Computed values

With DFT-LDA, we obtain for rhombohedral AsBrC in R3m (-1% isotropic strain within the (0001) plane) a cell volume per atom of 24.4 Å³ per atom.
Calculations on orthorhombic Ag3I6Rb in Cmmm with r2SCAN meta-GGA yield an a-axis length of 10.46 Å, a unit-cell edge length b of 15.56 Å, a c of 4.661 Å, a ρ of 5.121 g/cc, a mean nearest-neighbor separation of 2.882 Å and a minimum distance from Ag to its nearest neighbors of 2.770 Å.
Calculations on tetragonal Ba2Cl6Cu in I4/mmm with rVV10 yield a DOS near EF (about ±0.2 eV) of 0.340 states/eV per atom.
With r2SCAN meta-GGA, we obtain for orthorhombic Fe6In2Pb3Sn in Imm2 (at 6 GPa) (remark: not the ground state) a total magnetic moment per atom of 1.15 Bohr magnetons per atom.
With HSE06 hybrid DFT, we obtain for orthorhombic Mg3MoN4 in Pmn21 an a-axis length of 6.711 Å, a unit-cell edge length b of 5.804 Å, a c of 5.224 Å, a ρ of 3.671 g/cc, a mean nearest-neighbor separation of 1.928 Å and a minimum distance from Mo to its nearest neighbors of 1.831 Å.
With GGA-PBEsol, we obtain for orthorhombic Mg5Sc3 in Cmmm a DOS near EF (about ±0.2 eV) of 0.886 states/eV per atom, a Voigt–Reuss–Hill shear modulus of 27.24 GPa, a modulus of elasticity (Hill average) of 68.75 GPa, a Poisson's ratio (Hill) of 0.262, an aggregate compressional wave velocity VP of 5.973 km/s and a transverse acoustic velocity vT in polycrystalline form of 3.393 km/s.
Calculations on Na3CaYSe4 in P-43m with PET-OMat-S (machine-learned potential) yield a formation enthalpy of -1.29 eV per atom.
With GGA-PBEsol, we obtain for tetragonal CoHf5Os4 in P4/mmm (-3% isotropic strain within the (001) plane) an a-axis length of 3.121 Å, a c of 16.44 Å, a ρ of 17.75 g/cc, a mean nearest-neighbor separation of 2.746 Å, a minimum distance from Co to its nearest neighbors of 2.717 Å and a longest Co–neighbour distance in the first coordination sphere of 2.717 Å.
Calculations on W3MoCu2Al10 in P4/mmm with GGA-PBEsol (remark: doubtful: the average over energy may be far from the value at the Fermi level itself, and can even change the other way) yield a DOS near EF (about ±0.4 eV) of 0.179 states/eV per atom.
Calculations on tetragonal NbRu4VZn2 in P4/mmm (under uniaxial strain of +1% in the [110] direction, other dimensions fixed) with PET-OMAD-S (machine-learned potential) yield an E_strained − E_unstrained of 1.615 meV per atom and a stress along the uniaxial loading direction (positive for tension) of 3.751 GPa.
Calculations on tetragonal Eu4MgSr in P4/mmm with GGA-PBEsol yield an elastic stiffness c44 of 19.71 GPa, a largest local spin magnetic moment μ_spin of 7.279 Bohr magnetons, a Poisson's ratio (Hill) of 0.219, an aggregate compressional wave velocity VP of 2.500 km/s, a transverse acoustic velocity vT in polycrystalline form of 1.500 km/s and a θD from the mean sound velocity of 147.5 K.
Calculations on ilmenite LN with HSE06 hybrid DFT yield a formation enthalpy of -2.69 eV per atom. In the lab, LiNbO3 (rhombohedral, R3c) shows a formation enthalpy of -1342 kJ/mol (powder, 298 K, oxide melt solution calorimetry with thermochemical cycle).
Calculations on monoclinic NbAs2 (niobium diarsenide) in C2/m (starting from the C2 structure) with PET-OMat-S (machine-learned potential) yield a θD from the mean sound velocity of 387.6 K.
With r2SCAN meta-GGA, we obtain for tetragonal BaSb2Zn in P4/nmm a cell volume per atom of 30.4 Å³ per atom.
Calculations on trigonal Al3BN2P2 in P3m1 with PET-MAD-S 1.6 (machine-learned potential) (remark: without LO-TO splitting) yield a top zone-centre optical mode of 1275 cm^-1.
With GGA-PBEsol, we obtain for trigonal HfMn4W in P-3m1 a formation enthalpy of -0.19 eV per atom.
Calculations on CdSO4 in C2/c with SevenNet-0 (machine-learned potential) yield a cell volume per atom of 14.8 Å³ per atom. In the lab, CdSO4 (Pmn21) shows a volume of 12.12 Å³/atom (diffraction).
With r2SCAN meta-GGA, we obtain for rhombohedral HgO8S2Sr in R-3 an elastic stiffness c33 of 71.90 GPa, an elastic stiffness c44 of 20.28 GPa, a Poisson's ratio (Hill) of 0.351, an aggregate compressional wave velocity VP of 4.223 km/s, a transverse acoustic velocity vT in polycrystalline form of 2.022 km/s and a θD from the mean sound velocity of 289.3 K.
With MS-B86bl, we obtain for TiPtIn in P63/mmc a cell volume per atom of 17.3 Å³ per atom.
With GGA-PBEsol, we obtain for tetragonal Nb7V in P4/mmm (remark: without LO-TO splitting) a top zone-centre optical mode of 228 cm^-1.
With r²SCAN+rVV10, we obtain for Sn3O4 in P21/c (-1.5% uniaxial strain along [001]) a directionally averaged hole effective mass (harmonic mean) of 2.869 m_e, an E_strained − E_unstrained of 1.063 meV per atom and a stress along the uniaxial loading direction (positive for tension) of -1.335 GPa.
Calculations on trigonal Al5As4InN2 in P3m1 with r2SCAN meta-GGA yield a ρ of 4.162 g/cc, a mean nearest-neighbor separation of 2.235 Å, an a-axis length of 3.753 Å, a c of 18.89 Å and a N-site bond length averaged over the 4 nearest neighbours of 2.169 Å.
Calculations on tetragonal FeMgSc2 in P4/mmm (+2% isotropic strain within the (001) plane) with TM (remark: doubtful) yield a Fermi velocity averaged over the Fermi surface of 3.047 10⁵ m/s and an E_strained − E_unstrained of 6.819 meV per atom.
With GW (G₀W₀@r²SCAN), we obtain for a two-dimensional (2D) nanosheet of FIPb a calculated E_gap of 4.03 eV.
With r2SCAN meta-GGA, we obtain for B2 HfIr in Pm-3m a DOS near EF (about ±0.2 eV) of 0.827 states/eV per atom and a Fermi velocity averaged over the Fermi surface of 6.178 10⁵ m/s.
With MACE-MPA-0 (machine-learned potential), we obtain for cubic CdO (cadmium(II) oxide) in Fm-3m (under uniaxial strain of -4.5% in the [001] direction, other dimensions fixed) an E_strained − E_unstrained of 18.55 meV per atom and a stress along the uniaxial loading direction (positive for tension) of -10.60 GPa.
Calculations on rhombohedral Cu3In2Sn3 in R-3m (using the Ag3In2Sn3 cell parameters) with WC (remark: doubtful) yield a DOS near EF (about ±0.2 eV) of 0.364 states/eV per atom.
With HSE06+D3(BJ), we obtain for rhombohedral Au2Br6Te in R-3 a conduction-band effective mass of 0.44 m_e.
Calculations on cubic AlCoMn2 in F-43m (-0.75% isotropic strain within the (110) plane) with N12 (remark: doubtful) yield a cell volume per atom of 11.0 Å³ per atom.
With optB88-vdW, we obtain for monoclinic I3SbZn3 in Pm a formation enthalpy of -0.61 eV per atom.
Calculations on rhombohedral CdHgSeTe in R3m with PET-OMat-S (machine-learned potential) (remark: without LO-TO splitting) yield a top zone-centre optical mode of 162 cm^-1.
With SevenNet-0 (machine-learned potential), we obtain for monoclinic AlCoNiSi2 in P2/c a cell volume per atom of 12.7 Å³ per atom.